First-principles data

| compound | symmetry | experiment | method | volume per atom [Å^3/atom] |
|---|---|---|---|---|
| C4Eu2Li3Nb | #15 | - | PBE+U | 14.9 |
| CsCl-type cesium iodide | #221 | volume = 47.62 Å³/atom (diffraction) | vdW-DF-C09 | 43.1 |
| Cd3SeTe2 | #186 | - | LDA | 30.6 |
| rhombohedral antimony selenide | - | Sb2Se3 (Pnma): volume = 27.09 Å³/atom (diffraction) | r²SCAN+D4 | 27.3 |
| rock-salt LaP | Fm-3m | volume = 27.18 Å³/atom (diffraction) | PBEsol | 26.7 |
| lithium bismuthate | #148 | - | PBE | 13.0 |
| ordered Hf0.5Ti0.5O2 | #7 | - | PBE | 11.0 |
| ordered CdS0.1Se0.9 | #8 | - | Stillinger-Weber (force field) | 27.4 |
| TiTaNbCo9 | Amm2 | - | PBE | 12.0 |
| yttrium monotelluride | #194 | YTe (Fm-3m): volume = 28.57 Å³/atom (diffraction) | PW91 | 29.5 |
| antifluorite lithium sulfide | #225 | volume = 15.62 Å³/atom (diffraction) | SevenNet-l3i5 (machine-learned potential) | 15.6 |
| Fe3PtNi2 | P4/mmm | - | PET-OMat-S (machine-learned potential) | 12.2 |